[PBE0] zincblende hafnium(IV) carbide: calculated energy gap = 1.6 eV
[r2SCAN0] orthorhombic LaInO3 (Pnma): calculated energy gap = 5.2 eV
[HSE06 hybrid DFT] wurtzite aluminium antimonide: calculated energy gap = 1.6 eV; vs experiment: AlSb (zincblende, F-43m): band gap = 1.58 eV (300 K)
[HSE06 hybrid DFT] In6P5As (Pm), +3% biaxial strain in (001), no Poisson relaxation (remark: doubtful: the step to a band edge, which was taken from another method's bands, may not hold here): calculated energy gap = 0.8 eV
[HSE06@PBE] orthorhombic caustic soda: calculated energy gap = 4.5 eV
[DFT-LDA] Sn2InCu (P-6m2): calculated energy gap = 0.0 eV
[vdW-DF-cx] AsAl3B2N6 (P3m1): calculated energy gap = 0.0 eV
[GGA-PBEsol] Ga3AlP3As (R3m), +2% biaxial strain in the (0001) plane: calculated energy gap = 1.0 eV
[rev-vdW-DF2] 2H-MoTe2 (P63/mmc): calculated energy gap = 0.7 eV; vs experiment: band gap = 0.88 eV (2H, 300 K, infrared measurement at ambient conditions)
[r2SCAN meta-GGA] AlScN2 (P-4m2): calculated energy gap = 2.6 eV
[TPSS] manganese monotelluride (Fm-3m), NM calculation: calculated energy gap = 0.0 eV; vs experiment: MnTe (P63/mmc): band gap = 1.27 eV
[GGA-PBEsol] Pb5Se2Te3 (C2/m), -0.5% biaxial strain in the (001) plane: calculated energy gap = 0.3 eV
[HSE06 hybrid DFT] indium monobromide (Cmcm): calculated energy gap = 1.1 eV; vs experiment: band gap = 2.13 eV (single crystal, 2 K, wavelength-modulated absorption)
[GW (G0W0 from PBE)] Cs2AgAlF6 (Fm-3m): calculated energy gap = 6.9 eV
[GGA-PBEsol] GaAlNAs (Pmm2): calculated energy gap = 0.0 eV
[PBE+D3] Zn2HgMgS4 (P3m1), biaxially strained by -1.2% in the (0001) plane: calculated energy gap = 0.9 eV